Pb3Mn5V2O16 (P-3m1): calculated and measured properties

Volume. In the lab it is 12.65 Å³/atom (diffraction). Calculations give 12.46 Å³/atom with r²SCAN+U.